B2 CsF; GW (G₀W₀@PBE); computed energy gap: 8.85 eV; vs expt.: CsF (Fm-3m): band gap 9.9 eV
WMoN3F3 (space group Cm); PET-OMat-S (machine-learned potential) (remark: without LO-TO splitting); ω_max(Γ): 893 cm-1